DFT results

Nb7Mo (I4/mmm), (100) surface, 6.9 Å film by HSE06 (remark: doubtful) => DOS within ~0.2 eV of EF 0.963 states/eV per atom
CaMnF₆ (P312, no. 149), substitutional Bi impurity at the Ca site, 1 in 6 by vdW-DF => total magnetic moment per cell 19 μ_B, highest spin moment of any atom 2.819 μ_B
Li2PbF6 (P-31m), (11-20) surface, 7.6 Å film by r²SCAN => conduction band minimum below the vacuum level 7.3 eV
HgTl, film, in (110) orientation,, about 11 Å thick, with Mg for the outermost Hg by PBEsol+D3(BJ) => calculated band gap 0.0 eV
CaTl₃ (Pm3̄m, no. 221), (311) facet, 8.6 Å film by HSE06 (remark: doubtful: it includes the strain energy of another functional's geometry) => surface energy γ 0.5 J/m²
Ni₂Si (Pmmn, no. 59) by MACE-MPA-0 (machine-learned potential) => average volume per atom 11 Å^3/atom [measured: Ni2Si (P63/mmc): volume 10.51 Å³/atom (diffraction)]
Mn4FeNi5 (P4/mmm), (101) surface, 10.7 Å film by PBEsol => surface energy γ 2.4 J/m²
MoPt2-type WPt₂, substitutional Y impurity at the Pt site, 1 in 18 by HSE06 => ΔE_sub 2.2 eV